Simulation summary

Within HSE06, Sc3Ru2Fe in P4/mmm is found to have a magnetic moment per atom of 0.4 Bohr magnetons per atom.
Within PBEsol, ErVS4 in I41/amd, No. 141 is found to have a heat of formation of -1.2 eV per atom.
C15 TiCo2 was studied in PBEsol+DMFT, where its largest long-lived d-shell local moment in the paramagnetic state equals 0.239 μ_B, its largest instantaneous d-shell moment m_inst equals 1.633 μ_B and its QP mass enhancement equals 1.401.
Within r2SCAN, RhNi3 in I4/mmm, No. 139 is found to have a density of electronic states g(E) within roughly 0.4 eV on either side of the Fermi level of 1.070 states/eV per atom, a spin polarization near the Fermi level of -60.77 % and a largest atomic spin magnetic moment of 0.852 μ_B.
Co4PdPtNi6 in P3m1 (1 + 1 superlattice) was studied in r2SCAN, where its magnetic moment per atom equals 1.0 Bohr magnetons per atom.
PdAg2Se in Cmcm, No. 63 was studied in LDA, where its computed bandgap energy equals 0.0 eV.
Within HSE06, Ru3AsP in P-3m1 (2 + 2 superlattice) is found to have a heat of formation of -0.5 eV per atom.
AcHFI in R3m, No. 160 was studied in rVV10, where its elastic constant C33 equals 86.22 GPa, its elastic constant C44 equals 7.04 GPa, its maximum zone-centre vibrational frequency of the computational cell equals 1089 cm^-1 and its ν_VRH equals 0.304.
MgAlGaSe4 in P222, No. 16 (1/1 SL) was studied in HSE06, where its computed bandgap energy equals 2.4 eV.
TaNbWAl in P4mm (1 + 1 superlattice) was studied in MS-B86bl (remark: doubtful: it includes the strain energy of another functional's geometry), where its heat of formation equals -0.1 eV per atom.
Rh3Fe in P63/mmc, No. 194 was studied in r2SCAN, where its density of electronic states g(E) within roughly 0.4 eV on either side of the Fermi level equals 1.079 states/eV per atom, its spin polarization near the Fermi level equals 5.54 % and its largest atomic spin magnetic moment equals 3.352 μ_B.
Within PBEsol, Au2MnRhS4 in P2, No. 3 (1/1 SL) is found to have a volume of 17 A^3/atom.
Within SevenNet-0 (machine-learned potential), RhIn2 in P4/mmm, No. 123 is found to have a G_VRH of 18.02 GPa, a Young's modulus (Voigt–Reuss–Hill average) of 50.69 GPa, an elastic constant C11 of 132.3 GPa, an elastic constant C12 of 60.67 GPa, an elastic constant C13 of 77.05 GPa and an elastic constant C33 of 120.7 GPa.
Mo6MgCd in Pm-3 (1 + 1 superlattice) was studied in r2SCAN, where its density equals 9.216 g/cm³, its mean nearest-neighbour (NN) spacing equals 2.520 Å, its a-axis lattice constant equals 5.044 Å, its mean interatomic distance between magnesium and its 12 nearest neighbouring atoms equals 2.797 Å and its mean interatomic distance between cadmium and its 12 nearest neighbouring atoms equals 2.843 Å.
Within LDA, AgIn2 in P63/mmc is found to have a density of electronic states g(E) within roughly 0.4 eV on either side of the Fermi level of 0.357 states/eV per atom.
Within PET-OMat-S (machine-learned potential), Cs2SnGeI6 in R3m, No. 160 (2/2 SL) is found to have a heat of formation of -1.0 eV per atom.
Mg2YLuAu4Zn4 in P2/m, No. 10 (1/1 SL) was studied in r2SCAN, where its mean interatomic distance between yttrium and its 14 nearest neighbouring atoms equals 3.158 Å and its mean interatomic distance between lutetium and its 14 nearest neighbouring atoms equals 3.149 Å.
CuAgCd10 in P4/mmm, No. 123 (1/1 SL) was studied in r2SCAN, where its density of electronic states g(E) within roughly 0.4 eV on either side of the Fermi level equals 0.346 states/eV per atom.
Within PET-OMat-S (machine-learned potential), Ni5CuSb2 in R-3m, No. 166 is found to have a heat of formation of -0.1 eV per atom.
Within optB88-vdW, TaNbS4 in P3m1, No. 156 (4/4 SL) is found to have a density of electronic states g(E) within roughly 0.4 eV on either side of the Fermi level of 0.564 states/eV per atom.
LaPtAuZn2 in P4/nmm, No. 129 was studied in mBEEF (remark: doubtful: it includes the strain energy of another functional's geometry), where its heat of formation equals -0.8 eV per atom.
NbSnAs in P4/nmm, No. 129 was studied in PET-OMat-S (machine-learned potential), where its volume equals 20 A^3/atom.
Within r2SCAN, L10 VPt is found to have an a-axis lattice constant of 2.687 Å, a c of 3.889 Å, a density of 14.55 g/cm³, a mean nearest-neighbour (NN) spacing of 2.687 Å and a mean interatomic distance between platinum and its 12 nearest neighbouring atoms of 2.708 Å. Experimentally, it has a = 2.694, c = 3.88 Å (diffraction).
Within PBEsol, CsKNbVN4 in F-43m, No. 216 (1/1 SL) is found to have an effective mass of electrons of 0.29 m₀.
An isolated sheet of HfSSe (bilayer, 0° twist, Se atop Hf) was studied in rev-vdW-DF2, where its computed bandgap energy equals 0.7 eV.
MgAgAs in P4/nmm was studied in r2SCAN+D3(BJ), where its density of electronic states g(E) within roughly 0.4 eV on either side of the Fermi level equals 0.054 states/eV per atom.
Within HSE06, Y3PAs2 in I4/mmm, No. 139 is found to have a volume of 24 A^3/atom.
YAgTe2 in P-3m1, No. 164 was studied in TASK, where its effective mass of electrons equals 0.55 m₀.
Mg2Zn2SSe3 in Fmm2, No. 42 (1/1 SL) was studied in TASK, where its computed bandgap energy equals 3.7 eV.
Ru2P2SeS in P-1 (4 + 4 superlattice) was studied in PBEsol, where its computed bandgap energy equals 0.4 eV.
Within r2SCAN, HfZrSiGeSe8 in P2, No. 3 (2/2 SL) is found to have a volume of 23 A^3/atom.
Within OFR2, ScInO3 in R3c, No. 161 is found to have an effective mass of electrons of 0.39 m₀.